First-principles data

HfZrTiNi$_{4}$As$_{3}$P (Pm) was studied in r2SCAN meta-GGA (remark: doubtful: the average over energy may be far from the value at the Fermi level itself, and can even change the other way), where its DOS within ~0.4 eV of E$_{F}$ equals 0.369 states/eV per atom.
Sr$_{2}$CoIn$_{2}$O$_{6}$ (C2/m) was studied in OFR2, where its DOS within ~0.4 eV of E$_{F}$ equals 0.213 states/eV per atom, its spin polarization near E$_{F}$ equals -71.49 % and its maximum site-projected spin moment equals 2.566 μ_B.
Within r2SCAN meta-GGA, Ir$_{2}$AgCuAl$_{6}$ (P3m1) is found to have a V/N of 15.8 Å³ per atom.
elpasolite Cs$_{2}$NaInF$_{6}$ was studied in HSE06 hybrid DFT, where its mass per unit volume equals 4.753 g/cm^3, its ⟨d$_{NN}$⟩ equals 2.340 angstrom, its cell length a equals 8.977 angstrom and its avg. NN distance at the In site (6 neighbors) equals 2.092 angstrom. As measured, it has a density of 4.87 g/cm³ (K2NaCrF6 type, X-ray density) and a = 8.905 Å (diffraction).
Ta2MnFeIr2Al2 (P-4m2) was studied in r2SCAN meta-GGA, where its aggregate compressional wave velocity V$_{P}$ equals 5.484 km s⁻¹, its transverse elastic wave velocity in the polycrystal equals 2.984 km s⁻¹ and its Debye temperature from elastic constants equals 410.1 K.
In$_{2}$Al$_{3}$As$_{3}$Sb$_{2}$ (Imm2) (under biaxial strain of +1.5% in the (001) plane) was studied in DFT (PBEsol), where its harmonic mean of the directional hole effective masses equals 0.098 mₑ, its E$_{strain}$ equals 2.989 meV/atom and its average in-plane stress (σ$_{xx}$ + σ$_{yy}$)/2 (tensile > 0) equals 1.158 GPa.
Within HSE06 hybrid DFT, ZnS (zinc sulphide) (P6$_{3}$mc) (at a pressure of 10 GPa) is found to have a (V − V$_{0}$)/V$_{0}$ of -9.972 %.
Within MACE-MPA-0+D3(BJ) (machine-learned potential), SnBi$_{2}$ZrO$_{6}$ (R3) is found to have an E$_{form}$ of -1.98 eV per atom.
Within r2SCAN meta-GGA, Sr$_{3}$CaZn$_{4}$O$_{8}$ (Pm) is found to have a computed lowest direct bandgap of 2.756 eV.
La$_{2}$Ag$_{3}$Al (Fmmm) (+2.25% shear deformation between [001] and [010]) was studied in MS-PBEl, where its DOS within ~0.4 eV of E$_{F}$ equals 0.771 states/eV per atom.
Within rSCAN, Zr5As4 (P63/mcm) is found to have a DOS within ~0.4 eV of E$_{F}$ of 0.528 states/eV per atom.
Within r2SCAN meta-GGA, MoPt12 (Im-3) is found to have a V/N of 15.8 Å³ per atom.